First-principles data

[DFT (PBE)] TaMnRuAl (space group F-43m), -0.5% biaxial strain in the (001) plane: electronic density of states near the Fermi level (within about 0.2 eV) = 0.833 states/eV per atom, mean Fermi speed = 2.108 10⁵ m/s, spin polarisation of the electronic states near the Fermi level = -88.67 %, maximum local spin moment = 0.955 μ_B, E(ε) − E(0) = 0.771 meV atom⁻¹, average in-plane stress (tensile positive) = -1.826 GPa
[DFT (PBEsol)] hafnium(IV) oxide (space group P42/nmc, #137), -2.4% biaxial strain in the (001) plane (remark: without LO-TO splitting): highest Γ-point phonon frequency = 725 cm⁻¹ [measured: unstrained HfO2 (P21/c): highest zone-centre phonon 773 cm⁻¹ (Raman scattering)]
[DFT (PBEsol)] tungsten triselenide (space group P4/ncc, #130): reciprocal of the direction-averaged inverse hole effective mass = 0.669 m_e
[r2SCAN meta-GGA] tin(IV) oxide (space group Pccn, #56): reciprocal of the direction-averaged inverse hole effective mass = 1.344 m_e
[DFT-LDA] Hg3S2Te (space group P3m1, #156) (remark: doubtful): Hill shear modulus = 11.08 GPa, Hill-averaged Young's modulus = 31.22 GPa, C11 = 75.21 GPa, C12 = 52.56 GPa, C13 = 41.78 GPa, C33 = 92.17 GPa
[HSE06 hybrid DFT] BiSbI6, sheet, +2% uniaxial strain along a shortest lattice vector, other dimensions held: calculated bandgap energy = 2.88 eV
[RPBE] Cs2Pt3S2Se2 (space group Fmm2, #42), +2% biaxial strain in the (001) plane (remark: doubtful): electron effective mass = 1.09 m_e
[rev-vdW-DF2] W2MoZrS8 (space group P-6m2): electronic density of states near the Fermi level (within about 0.4 eV) = 0.146 states/eV per atom
[r2SCAN meta-GGA] W3Re (space group Pm-3n): cell volume per atom = 15.6 Å^3/atom
[SevenNet-l3i5+D3(BJ) (machine-learned potential)] Ba2ZrSnO6 (space group P4/mmm): bulk modulus B0 = 151 GPa
[PET-OMAD-S (machine-learned potential)] Na3SbSe3 (space group P213, #198): cell volume per atom = 25.1 Å^3/atom
[DFT (PBEsol)] Sr2CaMoO6 (space group Fm-3m, #225), at 4.5 GPa: calculated bandgap energy = 2.05 eV [measured: Sr2CaMoO6 (P21/c) at ambient pressure: band gap 2.7 eV (powder, diffuse reflectance)]
[DFT (PBE)] Fe2CoPt5Ni2 (space group P4mm), -1% biaxial strain in the (100) plane: cell volume per atom = 13.5 Å^3/atom
[PET-MAD-S 1.6 (machine-learned potential)] GaAlP2 (space group Cm), -0.8% biaxial strain in the (001) plane: cell volume per atom = 20.2 Å^3/atom
[PET-OMat-S (machine-learned potential)] NaMnO2 (space group P-1), -3.6% biaxial strain in the (001) plane: cell volume per atom = 10.7 Å^3/atom [measured: unstrained NaMnO2 (C2/m): volume 10.70 Å³/atom (diffraction)]
[DFT (PBE)] cubic diamond (carbon), -1.5% biaxial strain in the (001) plane: orientationally averaged electronic relative permittivity εr,∞ = 5.714, long-wavelength refractive index n∞ averaged over polarisation directions = 2.390, birefringence Δn (ne − no) = 0.044 [measured: unstrained C (diamond, Fd-3m): electronic permittivity 5.7 (from n squared), refractive index 2.42 (average index); unstrained C (graphite, P63/mmc): size of the birefringence 0.5 (single crystal)]
[r2SCAN meta-GGA] Fe5Co3Ni2 (space group P4/mmm, #123): magnetization M = 2.12 μB per atom
[PBE+D3(BJ)] WMoS3Se (space group Cm, #8), -1% biaxial strain in the (100) plane: cell volume per atom = 17.6 Å^3/atom
[PET-OMat-S (machine-learned potential)] AlBN2 (space group R3m, #160), -2% biaxial strain in the (0001) plane: minimum optical phonon frequency ω_min at the Γ point (imaginary modes negative) = 310.1 cm⁻¹
[DFT-LDA] ScGe2SbTe5 (space group P3m1, #156): cell volume per atom = 27.8 Å^3/atom
[DFT (PBEsol)] Ba2HfTiO6 (space group P4/mmm, #123) (remark: doubtful: the cells may differ in a second way, such as a distortion that only some of them made, so their differences needn't come from the stated change): density = 7.383 g/cm^3, ⟨dNN⟩ = 2.171 angstrom
[SevenNet-0+D3(BJ) (machine-learned potential)] Mg2AsBr (space group R3m) (remark: without LO-TO splitting): highest Γ-point phonon frequency = 315 cm⁻¹
[DFT (PBEsol)] Sr2TiVO6 (space group P4/mmm): cell volume per atom = 11.5 Å^3/atom
[DFT (PBE)] MoAl (space group Cmmm), on the lattice of TaAl: electronic density of states near the Fermi level (within about 0.2 eV) = 0.902 states/eV per atom, mean Fermi speed = 5.254 10⁵ m/s
[DFT (PBEsol)] pyrargyrite silver orthothioantimonite (space group R3c, #161): ΔHf = -0.13 eV/atom [measured: formation enthalpy -141 kJ/mol, or -0.209 eV/atom (298 K, EMF)]
[CHGNet 0.3.0+D3(BJ) (machine-learned potential)] dibarium silicide (space group Fm-3m, #225), -1.5% biaxial strain in the (001) plane: E(ε) − E(0) = 2.480 meV atom⁻¹, average in-plane stress (tensile positive) = -0.703 GPa
[HSEsol] monoclinic wolframite scandium orthoniobate, -2% biaxial strain in the (001) plane: calculated direct band gap = 5.008 eV [measured: unstrained ScNbO4 (monoclinic wolframite-type, P2/c): band gap 4.8 eV (powder, UV-vis diffuse reflectance)]
[DFT (PBEsol)] Ge2SSe3 (space group C2, #5), +1.2% biaxial strain in the (001) plane: reciprocal of the direction-averaged inverse hole effective mass = 0.459 m_e, E(ε) − E(0) = 0.805 meV atom⁻¹, average in-plane stress (tensile positive) = 0.453 GPa
[revPBE+D3(BJ)] Sn2S2SeTe (space group P3m1, #156): electronic density of states near the Fermi level (within about 0.4 eV) = 0.260 states/eV per atom
[r2SCAN meta-GGA] C15 TaV2 (space group Fd-3m, #227), +2% uniaxial strain along [001]: minimum optical phonon frequency ω_min at the Γ point (imaginary modes negative) = 114.1 cm⁻¹
[DFT (PBEsol)] GeSi3O8 (space group Pmmm, #47), +2.25% shear strain between [001] and [100]: calculated direct band gap = 3.882 eV
[DFT (PBEsol)] Ga3AlN4 (space group P3m1, #156): ΔHf = -0.80 eV/atom